Calculated properties

trigonal PbCr<sub>2</sub>O<sub>6</sub> (lead chromium oxide) [P-31m, No. 162]
functional: PBEsol+U+SOC
net magnetization: 0.25 μ_B/atom

tetragonal W-Nb compound W<sub>4</sub>Nb<sub>3</sub> [I4/mmm, No. 139]
functional: PET-OMat-S (machine-learned potential)
E<sub>form</sub>: -0.03 eV per atom

tetragonal lead titanate [P4mm, No. 99], [100] axis strained uniaxially by -2%
functional: DD-r2SCANH
theoretical minimum direct band gap: 4.250 eV

Ba2SrSc4O9 [R-3m]
functional: TM
hole effective mass (harmonic mean over directions): 1.249 m_e

tetragonal CsAcF<sub>4</sub> (cesium actinium fluoride) [P4/mmm, No. 123]
functional: PBEsol+SOC
electron band mass: 0.51 m_e

Ga3B2As5 [R3m]
functional: PBEsol
volume per atom: 18.9 Å^3/atom

rock-salt NaF [Fm-3m], +1.5% biaxial strain in the (111) plane
functional: PBEsol+D3
theoretical minimum direct band gap: 6.128 eV
measured: unstrained NaF (Fm-3m): band gap 11.5 eV (approximate)

α-PbO2-type germanium dioxide, strained +3.6% in shear between [001] and [010]
functional: HSE06
theoretical minimum direct band gap: 4.080 eV
energy difference ΔE with respect to the unstrained lattice: 5.145 meV/atom
tangential stress: 5.029 GPa
measured: unstrained GeO2 (rutile, P42/mnm): band gap 4.68 eV (10 K, optical absorption)

trigonal SrBi<sub>2</sub>O<sub>6</sub> (strontium bismuth oxide) [P-31m, No. 162]
functional: SCAN
theoretical electronic band gap: 1.78 eV
measured: optical gap 1.93 eV (diffuse reflectance)

rhombohedral RbAuICl [R3m, No. 160]
functional: LDA
remark: doubtful
hole effective mass (harmonic mean over directions): 1.871 m_e

tetragonal Pt-Ag-Ga compound Pt<sub>2</sub>AgGa [I4/mmm, No. 139]
functional: WC
E<sub>form</sub>: -0.35 eV per atom

In4C2SSe [I-4]
functional: PET-OMAD-S (machine-learned potential)
remark: without LO-TO splitting
maximum zone-center phonon frequency (no LO-TO splitting): 617 1/cm

monoclinic In<sub>2</sub>AlAs<sub>2</sub>P [Cm, No. 8]
functional: r2SCAN
remark: without LO-TO splitting
maximum zone-center phonon frequency (no LO-TO splitting): 410 1/cm

GaSeI [P21/m]
functional: PBEsol+D3(BJ)
remark: doubtful: it relaxed to a cell whose proportions differ from the given one's by over 8%; without LO-TO splitting
maximum zone-center phonon frequency (no LO-TO splitting): 292 1/cm

SrRh2Zn [R-3m]
functional: r2SCAN+D3(BJ)-ATM
volume per atom: 21.9 Å^3/atom

orthorhombic Ga<sub>3</sub>AlP<sub>2</sub>As<sub>2</sub> [Pmm2, No. 25], under 1.5 GPa pressure
functional: HSE06
theoretical minimum direct band gap: 2.069 eV

orthorhombic Ca<sub>2</sub>MgTe<sub>2</sub>S [Immm, No. 71]
functional: optB88-vdW
E<sub>form</sub>: -1.66 eV per atom

Rb3KI4 [Cmmm], -3% biaxial strain in the (001) plane, other dimensions held
functional: MACE-MPA-0 (machine-learned potential)
energy difference ΔE with respect to the unstrained lattice: 7.010 meV/atom
average in-plane normal stress (+ tensile, − compressive): -0.807 GPa

Ca2PF [Pmmn], +1% biaxial strain in the (001) plane
functional: r2SCAN+D3(BJ)
theoretical minimum direct band gap: 1.498 eV

tetragonal Lu-Au-In compound LuAu<sub>2</sub>In<sub>2</sub> [I4/mmm, No. 139]
functional: MS2
remark: doubtful: it includes the strain energy of another functional's geometry
E<sub>form</sub>: -0.44 eV per atom

MgBi2Te4 [R-3m]
functional: LDA (VWN)
theoretical minimum direct band gap: 0.620 eV

monoclinic ScBiO<sub>3</sub> (scandium bismuth oxide) [C2/m, No. 12]
functional: r2SCAN
average distance from Sc to its 6 nearest neighbors: 2.121 Å

Hf4CoP [I422]
functional: PET-OMat-S (machine-learned potential)
bulk modulus B: 132 GPa

Ba2IrO6 [Fm-3m]
functional: r2SCAN
volume per atom: 15.2 Å^3/atom